Simulation summary

In2PAs [P3m1], -1.5% axial strain along [0001] at fixed cross-section by DFT-LDA (remark: without LO-TO splitting) → highest zone-center phonon frequency 319 cm-1
sodium lanthanum titanium oxide (NaLaTi2O6) [P4/mmm], external pressure of 12 GPa by revPBE+U → shear modulus (Hill average) 103.8 GPa, Young's modulus (Hill average) 268.7 GPa, elastic constant C11 387.6 GPa, elastic constant C12 113.9 GPa, elastic constant C13 145.4 GPa
molybdenum chromium nitride (Mo3CrN4) [P-3m1] by MACE-MPA-0 (machine-learned potential) → bulk modulus 412 GPa
InGaAlP3 [P3m1], +2% biaxial strain in the (0001) plane by r2SCAN meta-GGA → energy relative to the unstrained cell 9.343 meV/atom, mean in-plane stress, positive in tension 3.280 GPa
calcium copper phosphide (CaCuP) [P63/mmc], under biaxial strain of +1.5% in the (0001) plane, other dimensions fixed by DFT (PBE) → density of states within about 0.2 eV of the Fermi level 0.059 states/eV per atom
rorisite (CaFCl) [P4/nmm] by DFT (PBE) → static dielectric constant 12.3
GaBP2 [P3m1], +0.8% biaxial strain in the (0001) plane by PET-OMat-S (machine-learned potential) → volume 16.2 Å³/atom
Ti2CS [P63/mmc] by DFT-LDA → volume 11.8 Å³/atom; vs experimental value: volume = 12.49 Å³/atom (diffraction)
CSiO4 [F-43m] by DFT (PBEsol) → volume 13.4 Å³/atom
magnesium zinc fluoride (Mg3ZnF8) [C2/m] by LAK → computed smallest direct gap 6.513 eV
strontium manganese cobalt oxide (Sr2MnCoO6) [Fm-3m], -2.4% strain applied along the [110] axis by DFT (PBE) → volume 11.3 Å³/atom
HfSi2O6 [C222] by r2SCAN meta-GGA → volume 16.8 Å³/atom
4H diamond (C) [P63/mmc] by PET-OMat-S (machine-learned potential) → elastic constant C44 463.1 GPa, Poisson's ratio (Hill average) 0.073, Vickers hardness (empirical estimate) 76.38 GPa, longitudinal speed of sound in a polycrystal 17.75 km/s, transverse speed of sound in a polycrystal 12.04 km/s, elastic Debye temperature 2187 K; vs experimental value: C (diamond): Debye temperature = 2230 K (calorimetric, from low-temperature T^3 law); C (diamond, Fd-3m): Poisson's ratio = 0.07 (298 K), hardness = 8000 kgf/mm², longitudinal speed of sound = 18500 m/s, or 18.5 km/s, transverse speed of sound = 12.8 km/s
yttrium iron oxide (YFeO3) [P63/mmc], nonmagnetic calculation by HSEsol → computed band gap 0.00 eV; vs experimental value: YFeO3 (Pnma): band gap = 2.6 eV
cobalt chloride (CoCl2), 2D form by LDA (VWN)+U → largest spin moment on one atom 2.662 μB
HfNF [F-43m], -2.4% uniaxial strain along [111] by PET-MAD-S 1.6+D3(BJ) (machine-learned potential) → energy relative to the unstrained cell 3.064 meV/atom, uniaxial stress, positive in tension -3.876 GPa
Al3NP2 [P3m1], in the Ga3NP2 lattice by DFT (PBEsol) → shear modulus (Hill average) 45.50 GPa, Young's modulus (Hill average) 118.0 GPa, elastic constant C11 150.9 GPa, elastic constant C12 66.21 GPa, elastic constant C13 55.86 GPa, elastic constant C33 221.2 GPa
BiSb3S6 [R3m], in the BiSb3Se6 lattice by PBE+D3(BJ) → computed band gap 0.30 eV
Sn3S2Se4 [C2/m] by MACE-MPA-0+D3(BJ) (machine-learned potential) → volume 24.4 Å³/atom
hcp Ni by WC → net magnetic moment 0.64 μB/atom; vs experimental value: Ni (fcc, Fm-3m): saturation moment per atom = 0.6 μB
Tl2BiAsSnS6 [P3] by HSE06@PBE → computed smallest direct gap 1.781 eV
Ga2NP [Pm], +2% biaxial strain in the (100) plane by DFT (PBEsol) → energy relative to the unstrained cell 8.991 meV/atom, mean in-plane stress, positive in tension 4.584 GPa
Rh-Co compound RhCo [R-3m] by DFT-LDA (remark: not the ground state) → density of states within about 0.2 eV of the Fermi level 1.589 states/eV per atom, mean Fermi velocity 3.755 10⁵ m/s, spin polarisation near the Fermi level 0.72 %, largest spin moment on one atom 1.215 μB, energy relative to the Cmmm structure -211.7 meV/atom
CuScCr2Se6 [R3] by SevenNet-0 (machine-learned potential) (remark: without LO-TO splitting) → highest zone-center phonon frequency 230 cm-1